Calculated properties

GGA-PBEsol gives a nanosheet of HfZrTiSnS₈ a valence band maximum below the vacuum level of 6.32 eV. When TlSe (I4/mcm) is measured, the volume is 28.02 Å³/atom (diffraction). DFT-LDA gives TlSe in I4/mcm, tetragonal a mean atomic volume of 26.1 Å^3/atom. GGA-PBEsol gives InAl₃As₄(100) in I4/mmm, tetragonal (d_slab = 10.7 Å) a work function of 4.75 eV. GGA-PBE predicts that Pt₃Al(111) in Pm3̄m, cubic (d_slab = 6.7 Å) has a density of states within about 0.2 eV of the Fermi energy of 0.895 states/eV per atom. vdW-DF gives La₂Ni₂In in P4/mbm, tetragonal a density of states within about 0.2 eV of the Fermi energy of 0.701 states/eV per atom. GGA-PBE gives the (010) surface of SnGeN2 in Ima2 (3.9 Å film) a computed band gap of 0.91 eV. PBE0@PBE predicts that a nanosheet of InGaSe₂ in P3̄m1, trigonal (1-layer-thick film) (remark: doubtful) has a conduction band minimum below the vacuum level of 3.63 eV. GGA-PBEsol predicts that CdSe in Fm3̄m, cubic (remark: doubtful) has a density of states within about 0.2 eV of the Fermi energy of 0.195 states/eV per atom. GGA-PBEsol gives chalcopyrite ZnSnP₂(110) in I4̄2d, tetragonal (d_slab = 4.0 Å) an average nearest-neighbour interatomic distance of 2.355 Å, a film thickness (nucleus to nucleus) of 2.573 Å and a shortest interatomic distance d_min of 2.302 Å. As measured, TaC (Fm-3m) has a volume of 11.04 Å³/atom (diffraction). PET-OMAD-S (machine-learned potential) gives TaC in I4/mmm, tetragonal a mean atomic volume of 10.9 Å^3/atom. GGA-PBE predicts that S substituting for Se (3-fold site) in a sheet of Bi3Se4 (1 in 16) has a density of states within about 0.4 eV of the Fermi energy of 0.325 states/eV per atom. r2SCAN meta-GGA gives the (11-20) surface of Ca2Zn2S3Se in P3m1 (6.3 Å film) a valence band maximum below the vacuum level of 5.44 eV.